DFT results

When Cs$_{2}$NaNbSe$_{4}$ (cesium sodium niobium selenide) (space group No. 121) is calculated with MS1, the volume is 37 Å³ per atom. When intermetallic Sc$_{3}$Zn$_{2}$Al (space group No. 164) is calculated with PBEsol, the volume is 18 Å³ per atom. When Cu$_{2}$ZnSnS$_{4}$ (CZTS) (space group No. 111) is calculated with r²SCAN, the volume is 20 Å³ per atom. Measurements on Cu2ZnSnS4 (I-4) find a volume of 20.02 Å³/atom (293 K, diffraction). We ran PET-MAD-S 1.6 (machine-learned potential) on K$_{2}$CdSnS$_{3}$Se (space group No. 8) and found that its volume is 29 Å³ per atom. When intermetallic SrZnHgAl$_{2}$ (space group No. 63) is calculated with r²SCAN, the volume is 22 Å³ per atom. We ran r2SCAN+D4 on Cu$_{3}$Te$_{2}$ (copper telluride) (space group No. 164) and found that its volume is 19 Å³ per atom. We ran LDA on RbMgAgTe$_{2}$ (rubidium magnesium silver telluride) (space group No. 119) (-0.5% strain applied along the [001] axis) and found that its volume is 29 Å³ per atom. When ordered Hf$_{0.5}$Zr$_{0.5}$WGe (space group No. 107) is calculated with PET-OMAD-S (machine-learned potential), the volume is 17 Å³ per atom. When intermetallic Cu$_{2}$In (space group No. 15) (+1.2% equibiaxial strain in (010)) is calculated with HSE06, the volume is 15 Å³ per atom. When TiNbCoSi2 (space group I-4m2) (at 7.5 GPa) is calculated with r²SCAN, the volume is 15 Å³ per atom. When AuSb (gold antimonide) (space group No. 194) is calculated with OFR2, the volume is 23 Å³ per atom. When Sc2Mn3Fe (space group R-3m) is calculated with PBEsol, the volume is 13 Å³ per atom. We ran PET-OMAD-S (machine-learned potential) on SrCuH$_{3}$ (strontium copper hydride) (space group No. 36) (pressurized to 5 GPa) and found that its volume is 11 Å³ per atom. We ran rVV10 on ZrSn$_{2}$S$_{3}$Se$_{3}$ (space group No. 156) (+0.5% equibiaxial strain in (0001)) and found that its volume is 25 Å³ per atom. We ran HSE06 on ScCo$_{2}$NiC (scandium cobalt nickel carbide) (space group No. 123) and found that its volume is 11 Å³ per atom. We ran SevenNet-0 (machine-learned potential) on La$_{3}$P$_{2}$Se (space group No. 12) and found that its volume is 28 Å³ per atom. We ran PET-OMAD-S (machine-learned potential) on TlAsTe$_{2}$ (space group No. 160) and found that its volume is 29 Å³ per atom. We ran HSE03 on Hf$_{2}$CrN (hafnium chromium nitride) (space group No. 166) and found that its volume is 16 Å³ per atom. When intermetallic HfCuGa$_{2}$ (space group No. 123) is calculated with r²SCAN, the volume is 16 Å³ per atom. When Zr2PbGeS6Se2 (space group Cm) (-0.5% biaxial strain in the (100) plane) is calculated with r2SCAN+D3(BJ), the volume is 24 Å³ per atom. When LaY$_{2}$F$_{3}$At$_{6}$ (space group No. 8) is calculated with rVV10, the volume is 31 Å³ per atom. We ran r2SCAN+D3(BJ) on Ba$_{3}$As$_{2}$Bi (space group No. 189) and found that its volume is 39 Å³ per atom. When Lu$_{2}$InSn$_{3}$O$_{6}$ (lutetium indium tin oxide) (space group No. 12) (-3% equibiaxial strain in (010)) is calculated with N12, the volume is 16 Å³ per atom. We ran r²SCAN on ZnAgGaTe$_{3}$ (zinc silver gallium telluride) (space group No. 8) and found that its volume is 30 Å³ per atom.